Q: What does r2SCAN+rVV10 give for spinel Y2CdSe4 (Fd-3m)?
A: The atomic volume is 28.5 Å^3/atom.

Q: What does r2SCAN give for Mg3AsN (Cmcm)?
A: The atomic volume is 15.4 Å^3/atom.

In the lab, MnO2 (P42/mnm) shows a volume of 9.21 Å³/atom (diffraction).
Q: What does r2SCAN+U give for manganese dioxide (MnO2) (Pnnm)?
A: The atomic volume is 10.2 Å^3/atom.

Task: estimate the r2SCAN result for CuGaSi2P4 (I-42m).
Answer: atomic volume 18.4 Å^3/atom

Task: estimate the HSEsol result for Mg11InSe8S4 (P1).
Answer: atomic volume 25.0 Å^3/atom

Q: What does r2SCAN give for BaBiO2Cl (Cmcm)?
A: The atomic volume is 22.1 Å^3/atom.

Task: estimate the r2SCAN result for Er5Pd2Au (Cmcm).
Answer: atomic volume 23.5 Å^3/atom

Q: What does r2SCAN give for ZnTiTeO6 (P321)?
A: The atomic volume is 10.8 Å^3/atom.

In experiments on TiIr3 (Pm-3m), the volume is 14.21 Å³/atom (diffraction).
Q: What does r2SCAN give for L12 TiIr3 (Pm-3m)?
A: The atomic volume is 14.3 Å^3/atom.

Task: estimate the r2SCAN+rVV10 result for Ba2HgTe2 (P4/nmm).
Answer: atomic volume 39.3 Å^3/atom

Q: What does r2SCAN give for Cu4SiP11 (P-4)?
A: The atomic volume is 17.2 Å^3/atom.

Q: What does r2SCAN give for Ca7Ag24AuF48 (Cmm2)?
A: The atomic volume is 15.9 Å^3/atom.

Q: What does r2SCAN give for Sc10C5Sb4HF (P3m1)?
A: The atomic volume is 16.8 Å^3/atom.

Q: What does r2SCAN give for (NH4)3CsSn4F12 (P1)?
A: The atomic volume is 13.5 Å^3/atom.

As measured, HgWO4 (C2/c) has a volume of 13.47 Å³/atom (295 K, diffraction).
Q: What does r2SCAN+rVV10 give for mercury tungstate (HgWO4) (P2_1/c)?
A: The atomic volume is 13.7 Å^3/atom.

Q: What does r2SCAN give for Co32IrB31 (Cm)?
A: The atomic volume is 7.8 Å^3/atom.

Task: estimate the r2SCAN result for Mg2InSbO6 (R3).
Answer: atomic volume 11.2 Å^3/atom

Task: estimate the r2SCAN result for Ti4PbC3 (P6_3/mmc).
Answer: atomic volume 12.8 Å^3/atom

Task: estimate the r2SCAN+rVV10 result for Rb3Zr2I7 (P2/m).
Answer: atomic volume 40.0 Å^3/atom

Task: estimate the r2SCAN+rVV10 result for LiZn3S3Cl (Pmn2_1).
Answer: atomic volume 19.6 Å^3/atom

In experiments on Hf (P63/mmc), the volume is 22.35 Å³/atom (diffraction).
Q: What does r2SCAN give for hafnium (Hf) (Amm2)?
A: The atomic volume is 22.7 Å^3/atom.

Q: What does r2SCAN give for Nb3Ni2Si (Imma)?
A: The atomic volume is 14.4 Å^3/atom.

Task: estimate the r2SCAN result for Li4Mg24Zn8Hf3O40 (P1).
Answer: atomic volume 9.7 Å^3/atom

Q: What does r2SCAN+rVV10 give for Li2CuSbS4 (I-42m)?
A: The atomic volume is 20.3 Å^3/atom.

Q: What does r2SCAN give for LiCu5As2S8 (Pm)?
A: The atomic volume is 18.4 Å^3/atom.

Task: estimate the r2SCAN+rVV10 result for InAlSb2 (Pna2_1).
Answer: atomic volume 31.7 Å^3/atom

In experiments on RhPb2 (I4/mcm), the volume is 21.64 Å³/atom (diffraction).
Q: What does r2SCAN give for RhPb2 (I4/mcm)?
A: The atomic volume is 22.1 Å^3/atom.

Q: What does r2SCAN give for ZrTa2O7 (C2/c)?
A: The atomic volume is 12.3 Å^3/atom.

Task: estimate the OFR2 result for Pt8Ga2AlGe5 (Pm).
Answer: atomic volume 16.0 Å^3/atom

Task: estimate the r2SCAN+rVV10 result for Na2Li2Ru7Ga2Al6 (P4/nmm).
Answer: atomic volume 16.6 Å^3/atom

Task: estimate the r2SCAN+rVV10 result for NaAlGeSe4 (I-4).
Answer: atomic volume 27.2 Å^3/atom

Task: estimate the r2SCAN+rVV10 result for SmAgTe2 (P-421m).
Answer: atomic volume 30.5 Å^3/atom